First-principles data

When a (101̄0)-oriented surface of IrAlF₆ (R3̄, no. 148) (4.3 Å thick layer) is calculated with HISS, the theoretical smallest direct gap is 4.127 eV. When Rb₂MoO₂S₂ (C2/c, no. 15) is calculated with r2SCAN+SOC, the theoretical smallest direct gap is 2.605 eV. When a (112̄0)-oriented surface of LiMgH₃ (R3̄, no. 148) (9.9 Å thick layer) is calculated with vdW-DF-cx, the theoretical smallest direct gap is 3.696 eV. We ran HSE06+D3 on SiBiTe3 (P-31m) and found that its theoretical smallest direct gap is 1.378 eV. Measurements on SiBiTe3 (R-3) find a band gap of 0.25 eV (infrared absorption edge). When YF₃ (P3̄c1, no. 165) is calculated with HSE06, the theoretical smallest direct gap is 9.979 eV. We ran WC on CsAlSe₂ (C2/c, no. 15) and found that its theoretical smallest direct gap is 2.627 eV. When a sheet of SbSe2 (C2/m) (2 layers) is calculated with HSE12, the theoretical smallest direct gap is 2.126 eV. When a (101̄0)-oriented surface of In₂S₃ (R3̄c, no. 167) (3.8 Å thick layer) is calculated with HSE06, the theoretical smallest direct gap is 2.962 eV. As measured, bulk In2S3 (β, I41/amd) has a smallest direct gap of 2.0 eV (300 K, optical). When CoPS (P2₁/c, no. 14) is calculated with HISS, the theoretical smallest direct gap is 2.321 eV. When a (100)-oriented surface of BaS₃ (Aea2, no. 41) (6.8 Å thick layer) is calculated with HSE06, the theoretical smallest direct gap is 2.289 eV. Experiment gives BaS3 (P-421m) an optical gap of 2.6 eV (give or take 0.1, at room temperature, from a Tauc plot of transmittance, on a polycrystalline film). We ran HSE06 on a (100)-oriented surface of Ag₂ZnSiO₄ (I4̄, no. 82) (9.9 Å thick layer) and found that its theoretical smallest direct gap is 2.461 eV. We ran HSE06 on a (110)-oriented surface of GaTaO₄ (I4₁md, no. 109) (11.6 Å thick layer) and found that its theoretical smallest direct gap is 4.441 eV. We ran HSE06 on a (001)-oriented surface of NaCdAs (Pnma, no. 62) (12.0 Å thick layer) and found that its theoretical smallest direct gap is 0.477 eV. When a nanosheet of CaSn₂O₃ (Pnma, no. 62) (number of layers: 1) is calculated with LDA, the theoretical smallest direct gap is 2.121 eV. We ran HSE06 on a (010)-oriented surface of Al₅P₂As₂Sb (Cm, no. 8) (6.0 Å thick layer) and found that its theoretical smallest direct gap is 1.016 eV. When a nanosheet of CoTeI (C2/m, no. 12) (number of layers: 1) is calculated with LDA, the theoretical smallest direct gap is 0.726 eV. When a (010)-oriented surface of CsNa₂H₃ (Immm, no. 71) (9.5 Å thick layer) is calculated with HSEsol, the theoretical smallest direct gap is 3.877 eV. When a nanosheet of PtSe₂ (R3̄m, no. 166) (number of layers: 1) is calculated with MS-PBEl, the theoretical smallest direct gap is 1.792 eV. When a (010)-oriented surface of CsSnF₂Br (Cm, no. 8) (10.7 Å thick layer) is calculated with PBEsol, the theoretical smallest direct gap is 3.156 eV. We ran HSE06 on the (010) surface of Pb3S2Se (P21/m) (8.4 Å film) and found that its theoretical smallest direct gap is 2.067 eV. We ran HSE06 on the (100) surface of K2NiF4-type Ca2SiO4 (I4/mmm) (8.9 Å film) and found that its theoretical smallest direct gap is 4.361 eV. We ran HSE06 on a (100)-oriented surface of K₂CdSbH (P2₁/m, no. 11) (14.1 Å thick layer) and found that its theoretical smallest direct gap is 1.281 eV. When a (110)-oriented surface of Ga₂SiS (I4̄2d, no. 122) (9.8 Å thick layer) is calculated with PBEsol+D3(BJ), the theoretical smallest direct gap is 0.956 eV. We ran LDA on SbBO₃ (P1̄, no. 2) and found that its theoretical smallest direct gap is 3.429 eV.